Simulation summary

When Sn$_2$SrSe$_4$ (Fdd2, #43) is calculated with SCAN (remark: it relaxed far from the starting structure), the formation energy per atom is -0.90 eV/atom. When Ca2Fe2O5 (Pnma) is calculated with PBE, the bulk modulus B$_0$ is 120 GPa. We ran HSE06 on half-Heusler BiPdLa and found that its lattice parameter a is 6.907 Å. In experiments on BiPdLa (F-43m), a = 6.82 Å. We ran r2SCAN+D4 on chromium tetraphosphide (C2/c, #15) and found that its longitudinal acoustic velocity (v$_L$) is 7.34 km/s, its shear-wave speed is 4.60 km/s and its Debye temp. is 581 K. When olivine-type beryllium aluminate is calculated with revPBE, the high-frequency dielectric constant is 3.18. When green phase Er211 is calculated with HSE06 (remark: 4f levels left out), the calculated minimum vertical gap between the valence and conduction bands is 3.77 eV. We ran revPBE on B27 iron monoboride and found that its isotropic shear modulus is 139 GPa, its polycrystalline elastic modulus E is 356 GPa, its Poisson coefficient ν in the isotropic approximation is 0.282, its elastic constant C$_{11}$ is 362 GPa, its elastic constant C$_{12}$ is 230 GPa and its elastic constant C$_{13}$ is 173 GPa. In the lab, it shows a Young's modulus of 343 GPa (298 K) and a Poisson's ratio of 0.15. When paratellurite (tellurium dioxide) is calculated with PBE0, the calculated bandgap is 4.87 eV. Experimentally, it has an optical gap of 3.75 eV (α).